compound  symmetry  system  functional  remark  result  expt.
Ca3Bi2O  No. 63  (130)-oriented surface  r2SCAN+rVV10  -  work function 3.83 eV  -
Ag3AsSe3  R3c  (0001) surface  r2SCAN  -  surface energy 0.24 J/m²  -
WAl4  No. 8  -  r2SCAN  the crystal is unstable  energy given off on taking up F2 10.34 eV per molecule  -
B27 titanium monosilicide  -  -  r2SCAN  -  magnetic moment 0.00 μB per atom  -
hexagonal LiBH4  P63mc  -  r2SCAN  -  formation energy -0.34 eV per atom  LiBH4 (Pnma): formation enthalpy = -190 kJ/mol, or -0.329 eV per atom (at 298 K, by solution calorimetry)
C4HN5  No. 14  -  r2SCAN+D4  -  static dielectric constant 3.3  -
barium hexafluorostannate  No. 148  -  HSE06  -  calculated band gap 7.87 eV  -
Zr2N2Se  No. 194  -  r2SCAN  -  bulk modulus 160 GPa  -
albertiniite (FeSO3·3H2O)  -  -  r2SCAN+U+rVV10  -  largest atomic moment 3.46 μB; magnetisation 0.00 T; lead of parallel spins over the best other order -1.1 meV per magnetic atom  -
Ca3Zn  No. 63  -  r2SCAN  the magnetic order is undecided  largest atomic moment 0.10 μB; magnetisation 0.02 T; size of the spin polarisation at Fermi level 2 %  -
NaSrAs  P-62m  -  HSE06  -  calculated least direct gap 1.55 eV  -
Pr2Mn2Co15  No. 166  -  r2SCAN  4f moments left out  largest atomic moment 3.51 μB; magnetisation 1.46 T; size of the spin polarisation at Fermi level 44 %; lead of parallel spins over the best other order 97 meV per magnetic atom  saturation moment per atom = 1.52 μB (293 K)